First-principles data

CsInBr2 (space group R-3m), +1.5% biaxial strain in the (0001) plane by CHGNet 0.3.0 (machine-learned potential) -> E_strain 0.394 meV/atom, average in-plane normal stress (+ tensile, − compressive) 0.099 GPa
C40 chromium disilicide by MS2 -> computed min. direct gap 0.972 eV [experimental value: smallest direct gap = 0.67 eV (optical absorption)]
4H-tin disulfide, strained +3.38% in shear between [1-100] and [0001] by PET-OMat-S+D3(BJ) (machine-learned potential) -> E_strain 0.651 meV/atom, tangential stress 0.292 GPa
Sb4Te4SeS (space group No. 10) by r²SCAN (remark: doubtful: the gap is so narrow that the bands may be inverted) -> electron effective mass 0.09 m_0
CdHgZnTe3 (space group No. 44) by r²SCAN (remark: without LO-TO splitting) -> highest-frequency Γ mode without LO–TO splitting 171 cm-1
AgScO2 (space group No. 194) by PBEsol -> volume 13.6 A^3/atom
Cd2GaBiO6 (space group No. 146) by HSE06 -> E_f -1.15 eV/atom
fluorite-type CrO2 (space group Fm-3m) by HSE06 -> computed band-gap energy 1.36 eV
CaF2-type platinum dialuminide, uniaxial strain ε = -2.4% along [001] by MEAM (force field) -> E_strain -2.330 meV/atom, uniaxial stress σ (positive in tension) 1.179 GPa
Hf2V2CN3 (space group No. 123) by LDA (remark: doubtful) -> largest on-site spin moment 0.266 μ_B
Ti2PdRhZn2In2 (space group No. 115) by PBEsol (remark: without LO-TO splitting) -> highest-frequency Γ mode without LO–TO splitting 247 cm-1
CdPb3S3Se (space group No. 47) by HSEsol (remark: doubtful) -> directional harmonic mean hole mass ⟨1/mh*⟩⁻¹ 0.086 m_0
ScPd5Si (space group No. 123) by PET-MAD-S 1.6 (machine-learned potential) -> polycrystalline shear modulus in the Voigt-Reuss-Hill approximation 54.99 GPa, E_VRH 145.3 GPa, elastic stiffness coefficient c11 190.8 GPa, elastic stiffness coefficient c12 124.3 GPa, elastic stiffness coefficient c13 94.87 GPa, elastic stiffness coefficient c33 210.2 GPa
HfNb2Al (space group No. 123) by HSE06 -> density of states within about 0.2 eV of the Fermi energy 0.634 states/eV per atom, Fermi velocity averaged over the Fermi surface 3.549 10⁵ m/s, polycrystalline shear modulus in the Voigt-Reuss-Hill approximation 74.03 GPa, E_VRH 188.0 GPa, elastic stiffness coefficient c11 204.8 GPa, elastic stiffness coefficient c12 121.6 GPa
TiCr5 (space group No. 12) by RPA@r2SCAN -> E_f 0.00 eV/atom
tantalum (space group No. 229) by MS-PBEl -> volume 17.8 A^3/atom [experimental value: volume = 18.06 Å³/atom (diffraction)]
Hf2ZrSnSe8 (space group No. 12) by BEEF-vdW -> density of states within about 0.4 eV of the Fermi energy 0.206 states/eV per atom
ScCu4Cd (space group No. 216), ε_biax = +2.4% in the (110) plane by optPBE-vdW -> volume 15.4 A^3/atom
Ni6SnSb (space group No. 187) by PBEsol -> bulk modulus B 192 GPa
MoWSe6 (space group P4/n) by r²SCAN (remark: without LO-TO splitting) -> highest-frequency Γ mode without LO–TO splitting 386 cm-1
Hg3Zn3S4Se2 (space group P3m1) by Stillinger-Weber (force field) -> elastic stiffness coefficient c44 24.14 GPa, Poisson's ratio νH in the Hill approximation 0.335, speed of sound (longitudinal, polycrystalline) 4.162 km s⁻¹, polycrystalline transverse sound velocity 2.072 km s⁻¹, θD from elastic constants 242.1 K
magnesium metavanadate (space group No. 12), ε_biax = -0.8% in the (001) plane by r²SCAN (remark: doubtful: this method may have relaxed the cell to another structure than the given one) -> minimum optical phonon frequency ω_min at the Γ point (imaginary modes negative) 109.4 cm-1, mean electronic dielectric constant ε∞ 3.904
lithium zinc phosphate (space group No. 82) by PBEsol+U -> volume 11.7 A^3/atom [experimental value: LiZnPO4 (Cc): volume = 12.02 Å³/atom (diffraction)]
LaIrZn (space group P-6m2) by PET-OMAD-S (machine-learned potential) -> volume 21.4 A^3/atom
Cu2ZnHfS2Te2 (space group Fmm2), at 4 GPa by mBEEF -> volume 22.3 A^3/atom
CsTlInNbTe4 (space group No. 23) by PBEsol -> E_f -0.40 eV/atom
monoclinic nickel tungstate, ε_biax = -1% in the (001) plane by r²SCAN (remark: not the ground state) -> volume 10.5 A^3/atom [experimental value: unstrained NiWO4 (P2/c): volume = 10.65 Å³/atom (diffraction)]
CoMoN2 (space group No. 186) by PBEsol -> minimum optical phonon frequency ω_min at the Γ point (imaginary modes negative) 61.94 cm-1
TaCo2Ni (space group No. 123) by r²SCAN -> volume 11.8 A^3/atom
NaCoF6 (space group R-3), on the lattice of NaIrF6 by BLYP -> magnetization M 0.25 μB per atom
TiIrCoAl (space group No. 216), pressurized to 12 GPa by r²SCAN -> minimum optical phonon frequency ω_min at the Γ point (imaginary modes negative) 213.5 cm-1
tungsten trioxide (space group No. 113), ε_biax = +1.5% in the (001) plane by HSE06 -> computed band-gap energy 3.03 eV [experimental value: unstrained WO3 (monoclinic, P21/c): band gap = 2.8 eV]